Calculated properties

Zr4RuCu in Cmmm by HSE06 → atomic volume 19.1 Å3/atom
RhPd in I4_1/amd, No. 141 by HSE06 (remark: without LO-TO splitting) → ω_max(Γ) 242 cm^-1
B1 quicklime, biaxially strained by -0.8% in the (111) plane by LDA (remark: without LO-TO splitting) → ω_max(Γ) 301 cm^-1; vs measured: unstrained CaO (Fm-3m): highest zone-centre phonon 311 cm⁻¹
Ti6CoSe2 in P-62m, No. 189 by MACE-MPA-0 (machine-learned potential) → elastic constant C44 72.83 GPa, Poisson's ratio from the Hill-averaged bulk and shear moduli 0.316, longitudinal sound speed in the polycrystalline material 5.879 km s⁻¹, isotropic aggregate V_S 3.048 km s⁻¹, θ_D^el 407.0 K
MgHfPtZn in F-43m, No. 216 by WC → lowest optical phonon frequency at Γ (imaginary shown as negative) 99.32 cm^-1
TiGe3C4 in R3m, No. 160 by vdW-DF-cx → atomic volume 12.5 Å3/atom
TiV2TaC4 in R3m, No. 160 by GGA-PBEsol → elastic constant C33 549.7 GPa, elastic constant C44 238.5 GPa, Poisson's ratio from the Hill-averaged bulk and shear moduli 0.219, longitudinal sound speed in the polycrystalline material 8.549 km s⁻¹, isotropic aggregate V_S 5.128 km s⁻¹, θ_D^el 794.8 K
rock-salt scandium phosphide in Fm-3m, No. 225 by GGA-PBEsol (remark: without LO-TO splitting) → ω_max(Γ) 321 cm^-1
LaFeSi3 in I4mm, No. 107 by HSE12s → density of electronic states g(E) within roughly 0.2 eV on either side of the Fermi level 0.311 states/eV per atom, Voigt–Reuss–Hill shear modulus 76.49 GPa, Young's modulus E in the Hill approximation 190.6 GPa, elastic constant C11 218.3 GPa, elastic constant C12 72.94 GPa, elastic constant C13 78.85 GPa
TaIrCoAl in P4mm, No. 99 by LDA → heat of formation -0.63 eV/atom
ZrV5Sn2 in P-4m2, No. 115 by GGA-PBEsol (remark: without LO-TO splitting) → ω_max(Γ) 280 cm^-1
ZrAgGa2 in P4/mmm, at 4.5 GPa by vdW-DF3-opt1 → density of electronic states g(E) within roughly 0.2 eV on either side of the Fermi level 0.350 states/eV per atom, mean Fermi velocity ⟨v_F⟩ 6.341 10⁵ m/s